- K<sub>3</sub>Y(BO<sub>3</sub>)<sub>2</sub> in #58: r²SCAN ΔH<sub>f</sub> -2.70 eV per atom
- Mn2Ni2P2O in I4/mmm: r2SCAN+rVV10 density 6.02 g cm⁻³, ΔE vs. competing phases 151 meV per atom, energy of cohesion 4.69 eV per atom, electronic density of states at the Fermi level N(E<sub>F</sub>) 0.51 per eV per atom
- Ga<sub>3</sub>O<sub>4</sub>F in #147: r2SCAN+rVV10 density 6.06 g cm⁻³, energy of cohesion 4.93 eV per atom
- Fe<sub>5</sub>F<sub>14</sub> in #5, transition: Curie: r2SCAN linear response magnon bandwidth from linear-response theory 64 meV
- LiCrSe in #129: r²SCAN volume per atom 18.2 Å3/atom
- Ca<sub>3</sub>As<sub>4</sub> in #72: r²SCAN ΔH<sub>f</sub> -1.10 eV per atom
- BiMoBO<sub>6</sub> in #4: HSE06 theoretical direct band gap 4.75 eV
- V<sub>4</sub>Se<sub>4</sub>S<sub>5</sub>I<sub>4</sub> in #129: r2SCAN+rVV10 volume per atom 28.1 Å3/atom
- LiZn2BO4 in Pc: PBEsol theoretical direct band gap 2.83 eV
- RhTeI in #156: r2SCAN+rVV10 ΔH<sub>f</sub> -0.40 eV per atom
- calcite-type CdCO<sub>3</sub>: PBE theoretical band-gap energy 2.64 eV
- Ti<sub>2</sub>Ru<sub>3</sub>RhSi<sub>2</sub> in #224: r²SCAN net spin moment 0.11 Bohr magnetons per atom
- Fe3HfN4 in R3m: r²SCAN volume per atom 11.4 Å3/atom
- Nb<sub>2</sub>InB<sub>2</sub> in #127: r²SCAN net spin moment 0.00 Bohr magnetons per atom
- BiUTe in I4/mmm: r2SCAN+rVV10 largest atomic magnetic moment 2.76 Bohr magnetons, saturation magnetisation μ_0M_s 0.00 T, abs((N_↑ − N_↓)/(N_↑ + N_↓)) at E<sub>F</sub> 0.0 %, energy change from FM to the most stable non-FM ordering -5.3 meV per magnetic atom [measured: BiUTe (P4/nmm): saturation moment per atom = 0.7333 μB (single crystal, along c, 2 K, VSM magnetisation against field)]
- FrLiMg<sub>2</sub>Bi<sub>2</sub> in #164: r²SCAN theoretical band-gap energy 0.90 eV